First-principles data

| Crystal | Symmetry | Case | experimental value | Theory | Remark | Result |
|---|---|---|---|---|---|---|
| Al2Se3 | Pna21 | - | - | DFT (r2SCAN) | - | longest Se bond length in the first coordination shell 3.252 Å |
| YInPb2O7 | Imma, No. 74 | - | - | DFT (PBEsol) | doubtful: the gap is so narrow that the bands may be inverted | electron effective mass 0.17 m₀ |
| A15 niobium stannide | Pm-3n, No. 223 | - | band gap 0 eV (A15, a metal, no gap) | MS-PBEl | - | theoretical band gap Eg 0.00 eV |
| monoclinic Gd2O3 | C2/m | - | Gd2O3 (Ia-3): volume 15.70 Å³/atom (diffraction) | DFT (PBEsol) | - | volume per atom 14.2 Å3/atom |
| SiSn | I-4 | -1.6% biaxial strain in the (001) plane | - | GFN1-xTB (tight binding) | - | volume per atom 26.4 Å3/atom |
| SrAg2AlSe4 | I222, No. 23 | - | - | DFT (r2SCAN) | - | E_f -0.98 eV per atom |
| Pd6Si | P4/mmm, No. 123 | at p = 4 GPa | - | hybrid DFT (HSE06) | - | DOS within ~0.2 eV of EF 0.310 states/eV per atom |
| Nb3Al4 | Immm, No. 71 | - | - | DFT (PBEsol) | - | volume per atom 16.3 Å3/atom |